formula  symmetry  system  functional  remark  result  measured
K2ZnTe2  Ibam  -  DD-RSH-CAM  -  calculated lowest direct band-gap energy E_dir 3.661 eV  band gap = 3.0 eV (powder, optical)
Cs2PdF6  P-3m1, trigonal  -  vdW-DF2  -  calculated lowest direct band-gap energy E_dir 1.942 eV  -
CsRhTe2  R-3m  -  PBEsol0  -  calculated lowest direct band-gap energy E_dir 1.818 eV  -
Ge4Si  C2/m, monoclinic  -  DFT-LDA  -  calculated lowest direct band-gap energy E_dir 0.816 eV  Si0.2Ge0.8 (hexagonal (lonsdaleite, 2H) random alloy, P63/mmc): band gap = 0.57 eV (nanostructure, 4 K, photoluminescence)
MgScNS  P4/mmm, tetragonal  -  DFT-LDA  -  calculated lowest direct band-gap energy E_dir 0.659 eV  -
alpha-NaFeO2-type SrHfN2  R-3m  -  hybrid DFT (HSE06)  -  calculated lowest direct band-gap energy E_dir 1.822 eV  -
MgBeHg2S4  I-42m  -  DFT (PBEsol)  -  calculated lowest direct band-gap energy E_dir 1.091 eV  -
Zn2Sc3InO8  R-3m, rhombohedral  on the lattice of Zn2Al3InO8  sX-LDA  -  calculated lowest direct band-gap energy E_dir 5.349 eV  -
Zn7Se3Te4  R3m, rhombohedral  -  hybrid DFT (HSE06)  -  calculated lowest direct band-gap energy E_dir 1.432 eV; hole effective mass mh* harmonically averaged over directions 0.317 m_0  -
Cd4Hg2S4TeSe  P1, triclinic  +4.5% biaxial strain in the (001) plane  PBEsol0  -  calculated lowest direct band-gap energy E_dir 1.399 eV  -
Mg3ZnO4  P-6m2, hexagonal  at 6 GPa  hybrid DFT (HSE06)  -  calculated lowest direct band-gap energy E_dir 4.705 eV  -
AlBN2  R3m  at 1.5 GPa  hybrid DFT (HSE06)  -  calculated lowest direct band-gap energy E_dir 5.467 eV  -
WMo3SSe7  P3m1  at 3 GPa  GW (G₀W₀@r2SCAN)  -  calculated lowest direct band-gap energy E_dir 1.412 eV  -
Cs2LaAgBr6  Fm-3m, cubic  -  revPBE0  -  calculated lowest direct band-gap energy E_dir 5.902 eV  -
MgCN2  R-3m  +2.25% biaxial strain in the (0001) plane, other dimensions held  hybrid DFT (HSE06)  -  calculated lowest direct band-gap energy E_dir 5.727 eV; strain energy 6.038 meV atom⁻¹; average in-plane normal stress (+ tensile, − compressive) 4.059 GPa  -
MgZrN2  R-3m  -2% biaxial strain in the (0001) plane  DFT (PBEsol)  -  calculated lowest direct band-gap energy E_dir 1.784 eV  -
SrCaHf2N4  P4mm, tetragonal  -0.8% biaxial strain in the (001) plane  hybrid DFT (HSE06)  -  calculated lowest direct band-gap energy E_dir 2.745 eV  -
Li2NaInCl6  R3, rhombohedral  -  DD-r2SCANH  -  calculated lowest direct band-gap energy E_dir 7.024 eV  -
Rb2LiLuF6  Fm-3m, cubic  on the lattice of Rb2LiScF6  TASK  -  calculated lowest direct band-gap energy E_dir 9.972 eV  -
AlTaO4  F-43m, cubic  -  hybrid DFT (HSE06)  -  calculated lowest direct band-gap energy E_dir 6.469 eV  -
H2HgF4  C2/m  at 3 GPa  HSE06+D3  doubtful: two programs disagree under rVV10  calculated lowest direct band-gap energy E_dir 4.511 eV  -
Cd2MgSe3  Imm2, orthorhombic  -  hybrid DFT (HSE06)  -  calculated lowest direct band-gap energy E_dir 2.144 eV  -
AgCuIn2S2Te2  C2, monoclinic  -  hybrid DFT (HSE06)  -  calculated lowest direct band-gap energy E_dir 0.959 eV  -
NaYRuH6  F-43m  -  evGW0@r2SCAN  -  calculated lowest direct band-gap energy E_dir 4.148 eV  -